{"compound": "Lu2MgGeO6", "space_group": "P21/c", "system": "(11-2) surface, against: GaAs", "method": "r2SCAN", "semilocal ionisation energy [eV]": 7.43, "semilocal electron affinity [eV]": 1.93}
{"compound": "MnNi2InN", "space_group": "P-3m1", "method": "r2SCAN", "density [g/cm³]": 8.40, "energy above competing phases [meV/atom]": 120, "cohesive energy [eV/atom]": 4.15, "states at Fermi level [per eV per atom]": 0.29}
{"compound": "VNb7O20", "space_group": "Immm", "method": "PBEsol", "theoretical band gap [eV]": 1.48}
{"compound": "SrB4N5H", "space_group": "P21/c", "method": "r2SCAN", "volume [Å³ per atom]": 11.7}
{"compound": "Zr3ScSi4Te4", "space_group": "P4mm", "method": "PBEsol", "magnetic moment [μB per atom]": 0.00}
{"compound": "Dy6OsO12", "space_group": "R-3", "method": "r2SCAN+rVV10", "remark": "4f moments left out; the magnetic order is undecided", "largest atomic moment [μB]": 0.91, "magnetisation [T]": 0.09, "lead of parallel spins over the best other order [meV per magnetic atom]": 1}
{"compound": "Al4Mg3As6S8Br2", "space_group": "P-3m1", "system": "phosphorus dopant on a sulfur site", "method": "the study of a defect (r2SCAN+rVV10, against HSE06's band edges)", "defect's formation energy in mid-gap, under the growth that favours it [eV]": 0.42}
{"compound": "AlSr3P3", "space_group": "P63/m", "method": "r2SCAN", "magnetic moment [μB per atom]": 0.00}
{"compound": "Pb21CoV7O32(PO4)6", "space_group": "R3", "method": "r2SCAN+rVV10", "volume [Å³ per atom]": 14.2}
{"compound": "TlSr5Zn12O18", "space_group": "Pm", "method": "HSE06", "formation energy [eV per atom]": -1.75}
{"compound": "ReCuO4", "space_group": "Pnma", "method": "r2SCAN", "shear modulus [GPa]": 14, "Young's modulus [GPa]": 37}
{"compound": "V17Si40", "space_group": "P1", "method": "r2SCAN", "formation energy [eV per atom]": -0.34}
{"compound": "TiTlTe2(10-10) slab", "space_group": "P-3m1", "method": "r2SCAN", "surface energy [J/m²]": 0.24}
{"compound": "alpha-MoSi2(110) slab", "space_group": "I4/mmm", "system": "slab: large", "method": "the study of adsorption in BEEF-vdW (on RPBE's structures)", "spread of the adsorption energy of CO over BEEF-vdW's ensemble [eV]": 0.11}
{"compound": "Mo5HfY18O36", "space_group": "P-3", "method": "r2SCAN+U", "shear modulus [GPa]": 60, "Young's modulus [GPa]": 160}
{"compound": "AgZnF3", "space_group": "Pnma", "method": "HSE06", "volume [Å³ per atom]": 12.8, "experiment": "AgZnF3 (Pm-3m): volume 11.77 Å³/atom (diffraction)"}
{"compound": "MgZn3Se4", "space_group": "P-43m", "system": "interstitial H", "method": "the study of a defect (r2SCAN, against HSE06's band edges)", "defect's formation energy in mid-gap, under the growth that favours it [eV]": 1.89}
{"compound": "La16Ni7VO24F16", "space_group": "P1", "method": "r2SCAN+U", "bulk modulus [GPa]": 103}
{"compound": "marcasite-type RuAs2", "method": "HSE06", "theoretical band gap [eV]": 0.96, "experiment": "band gap 0.69 eV (powder, temperature-dependent resistivity)"}
{"compound": "MoNa2O4", "space_group": "Fd-3m", "method": "G0W0 with the Bethe-Salpeter equation (from r2SCAN)", "theoretical optical gap by G0W0 and the Bethe-Salpeter equation [eV]": 4.64, "energy of the lowest direct exciton by G0W0 and the Bethe-Salpeter equation [eV]": 4.67, "theoretical binding energy of the exciton that the optical gap counts [eV]": 2.84, "experiment": "optical gap 4.57 eV (absorption edge from [F(R)hv]^2 plot, UV-Vis diffuse reflectance)"}
{"compound": "Ni4Co", "space_group": "I4/m", "method": "r2SCAN", "density [g/cm³]": 9.25, "energy above competing phases [meV/atom]": 18, "cohesive energy [eV/atom]": 4.66, "states at Fermi level [per eV per atom]": 1.21}
{"compound": "CoNi2OsRh2Pt4", "space_group": "P4mm", "method": "r2SCAN", "remark": "the magnetic order is undecided", "magnetic moment [μB per atom]": 0.00}
{"compound": "NaCdIn2(PO4)3", "space_group": "C2/c", "method": "r2SCAN+rVV10", "volume [Å³ per atom]": 12.7, "experiment": "volume 12.70 Å³/atom (diffraction)"}
{"compound": "ScNa2SbSe4(01-15) slab", "space_group": "R-3m", "method": "r2SCAN+rVV10", "ionization energy [eV]": 4.58}